Calculated properties

With HSE06, we obtain for RbScO2 [P63/mmc] (remark: without LO-TO splitting) a highest-frequency Γ mode without LO–TO splitting of 611 cm-1. With MN15, we obtain for Ba3SrTa2O9 [P-3m1] a volume of 15.3 Å3/atom. As measured, Ba3SrTa2O9 (P63/mmc) has a volume of 16.34 Å³/atom (diffraction). Calculations on Nb8Ag [I4/mmm] (+1% equibiaxial strain in (001), other strain components zero) with HSE06 yield a computed VBM–CBM gap of 0.00 eV. With r2SCAN, we obtain for BaPdPbSi2 [I4mm] (remark: without LO-TO splitting) a highest-frequency Γ mode without LO–TO splitting of 259 cm-1. With r2SCAN, we obtain for Ta3NbW2C3 [P3m1] a formation enthalpy of -0.48 eV per atom. Calculations on ZrPtGe [F-43m] with MACE-MPA-0 (machine-learned potential) yield a VRH shear modulus G of 55.69 GPa, an E_VRH of 150.1 GPa, a stiffness matrix element C11 of 214.2 GPa, a stiffness matrix element C12 of 139.3 GPa, a stiffness matrix element C44 of 72.64 GPa and a VRH Poisson's ratio of 0.348. With HSE06, we obtain for Cd4SSe2Te [I-4] a computed VBM–CBM gap of 1.59 eV. With PBEsol, we obtain for SrAuZnSi2 [F222] a computed VBM–CBM gap of 0.00 eV. With GAM, we obtain for Co4Al5Si3 [P-43m] a mean density of states in a window of roughly ±0.4 eV centred on E_F of 0.643 states/eV per atom, a VRH shear modulus G of 54.13 GPa, an E_VRH of 145.3 GPa, an ω_max(Γ) of the simulation cell of 410.6 cm-1, a mixing energy relative to CoSi2 and CoAl2 in the Fm-3m structure of 25.77 meV atom⁻¹ and a VRH Poisson's ratio of 0.342. Calculations on MgLaAg2 [R-3m] with PBEsol yield a min. optical phonon freq. at Γ (imag. as negative) of 86.76 cm-1. With SevenNet-0 (machine-learned potential), we obtain for TaNbGe [Fmmm] (+2% uniaxial strain along [001]) a strain energy of 1.846 meV atom⁻¹ and a uniaxial stress (tension positive) of 1.658 GPa. With PBEsol, we obtain for SrZrO2S [P4mm] a m_e* of 0.50 m_e. Calculations on BaBi2S3O3 [Cm] with r2SCAN yield a m_e* of 0.26 m_e. Calculations on Cs2AcLaSe3S [Pm] with B3PW91 yield a computed VBM–CBM gap of 3.55 eV. Calculations on Mg2HfO4 [C2/m] with SevenNet-l3i5+D3(BJ) (machine-learned potential) yield a formation enthalpy of -3.07 eV per atom. Calculations on Ba2ScO3Cl [P4/nmm] with r2SCAN yield a m_e* of 0.60 m_e.